KCd4P3 in R-3m, (0001) plane strained biaxially by -3% by PBEsol+D3(BJ) => volume per atom 21.8 Å³ per atom [experimental value: unstrained KCd4P3 (R-3m): volume = 24.20 Å³/atom (200 K, diffraction)]